Calculated properties

Within DFT-PBEsol, CdSiP₂ (I-42d) (+0.75% biaxial strain in the (001) plane) is found to have a calculated smallest direct gap of 1.172 eV. Measurements on unstrained CdSiP2 (chalcopyrite, I-42d) find a smallest direct gap of 2.71 eV (90 K, thermoreflectance).
InB₆N₄As₃ (Imm2) (-2.4% biaxial strain in the (010) plane, other dimensions held) was studied in PET-OMAD-S (machine-learned potential), where its energy relative to the unstrained cell equals 18.57 meV/atom and its mean in-plane stress, positive in tension equals -12.80 GPa.
Within DFT-PBEsol, Sr₆AsP₂At₃ (C2/m) (+2% uniaxial strain along [100]) is found to have a volume of 35.4 Å³/atom.
Within MGGAC, Ca₂IrZnC (P4/mmm) (at 5 GPa) is found to have a density of states within about 0.2 eV of the Fermi level of 0.418 states/eV per atom.
UPt4B (P6/mmm) (+1% biaxial strain in the (11-20) plane) was studied in DFT-r2SCAN (remark: doubtful: the cells may be in different spin or electronic states, so their differences needn't come from the stated change), where its net magnetic moment equals 0.44 μB/atom.
Within DFT-r2SCAN, HfZr₃N₄ (C2/m) (+0.75% uniaxial strain along [100]) is found to have a lattice constant a of 10.80 Å, a lattice constant b of 3.220 Å, a lattice constant c of 5.591 Å, a density of 8.815 g/cm³, a mean distance to the nearest neighbour of 2.258 Å and a shortest distance from N to its first shell of neighbours of 2.235 Å.
Within rev-vdW-DF2, As₂Te₅ (C2/m) is found to have a formation energy of 0.05 eV/atom.
Within DFT-r2SCAN, Li₃CuCl₄ (R3m) is found to have a volume of 19.9 Å³/atom.
Within DFT-PBEsol, MnTa₃B₄ (Pmm2) is found to have a calculated band gap of 0.00 eV.
Within DFT-r2SCAN, In₃GaAl₃P₇ (R3m) (+2% biaxial strain in the (0001) plane, other dimensions held) is found to have a hole mass (harmonic mean over directions) of 0.303 m_e, an energy relative to the unstrained cell of 10.34 meV/atom and a mean in-plane stress, positive in tension of 3.551 GPa.
Sn₅Ge₁₀Pb (P3m1) (+2% biaxial strain in the (0001) plane) was studied in optB88-vdW, where its density of states within about 0.4 eV of the Fermi level equals 0.123 states/eV per atom.
Within DFT-r2SCAN, Ba₅V₅O₁₄ (P-3m1) (+1% biaxial strain in the (0001) plane) is found to have a net magnetic moment of 0.29 μB/atom.
Within vdW-DF3-opt2, Ba6ScPbO2 (P4/mmm) (P4/mmm order with 33% unlike pairs) is found to have a density of states within about 0.4 eV of the Fermi level of 1.109 states/eV per atom.
Zr₄InCdC₂ (P-6m2) was studied in DFT-PBEsol, where its volume equals 17.9 Å³/atom.
ZrPt₂Se₆ (C2/m) (+1.2% biaxial strain in the (001) plane) was studied in r²SCAN+D3(BJ), where its volume equals 23.0 Å³/atom.
Ni3Sn (P63/mmc) was studied in DFT-r2SCAN, where its formation energy equals -0.14 eV/atom. In experiments on it, the formation enthalpy is -93.8 kJ/mol.
Within CHGNet 0.3.0+D3(BJ) (machine-learned potential), W₂Mo₂S₂Te₅Se (Cm) (+3% biaxial strain in the (001) plane) is found to have a volume of 22.9 Å³/atom.
LuPdSn2 (P4/nmm) was studied in DFT-r2SCAN, where its volume equals 22.2 Å³/atom.
ZrV₃Se₈ (R-3m) was studied in SevenNet-l3i5 (machine-learned potential) (remark: doubtful: it includes the strain energy of another functional's geometry), where its formation energy equals -0.79 eV/atom.
Within Stillinger-Weber (force field), HgZn₅S₄Te₂ (R3) is found to have a bulk modulus of 85 GPa.
Within GAM, PbTl₂MoWO₈ (R3m) (remark: doubtful: it includes the strain energy of another functional's geometry) is found to have a formation energy of -1.54 eV/atom.
Hg₂Sn₂AsSb₃ (Amm2) was studied in MS-PBEl, where its density of states within about 0.4 eV of the Fermi level equals 0.244 states/eV per atom.
CrB-type ScSi was studied in DFT-r2SCAN, where its lattice constant a equals 4.001 Å, its lattice constant b equals 9.903 Å, its lattice constant c equals 3.661 Å, its density equals 3.345 g/cm³, its mean distance to the nearest neighbour equals 2.601 Å and its shortest distance from Sc to its first shell of neighbours equals 2.773 Å. As measured, it has a = 3.988, b = 9.882, c = 3.659 Å (powder, experimental cell quoted from ICSD 42946, on the paper's own axes) and a density of 3.363 g/cm³ (X-ray).
Within DFT-r2SCAN, Sn2Si5C6Ge (R3m) (at 5 GPa) is found to have a volume of 12.8 Å³/atom.
C₄Se₆ (P2₁/c) was studied in HSE06+D3(BJ), where its calculated smallest direct gap equals 1.797 eV and its median energy of the optical transitions equals 4.744 eV.
Within DFT-PBEsol, ZnIn₂ (Fm-3m) is found to have a bulk modulus of 50 GPa.
TiSiO4 (P21) was studied in SevenNet-0 (machine-learned potential), where its formation energy equals -2.93 eV/atom.
Mg4Hg2STe5 (P3m1) (at 1 GPa) was studied in DFT-HSE06, where its calculated band gap equals 0.00 eV.
Within DFT-PBEsol, BaCu₂P₂ (I4/mmm) (+2.4% biaxial strain in the (100) plane) is found to have a volume of 19.3 Å³/atom.
Pb₄SSeTe₂ (P4mm) was studied in DFT-HSE06, where its volume equals 31.5 Å³/atom.
Ti₃ZrC₃ (Cmcm) was studied in DFT-r2SCAN, where its density equals 5.240 g/cm³, its mean distance to the nearest neighbour equals 2.134 Å, its lattice constant a equals 8.992 Å, its lattice constant b equals 8.832 Å, its lattice constant c equals 4.323 Å and its mean distance from the Zr site to its 3 nearest neighbours equals 2.261 Å.
chalcopyrite CuInTe₂ (-2% biaxial strain in the (001) plane) was studied in DFT-r2SCAN, where its volume equals 29.8 Å³/atom. Experiment gives unstrained CuInTe2 (I-42d) a volume of 29.33 Å³/atom (diffraction).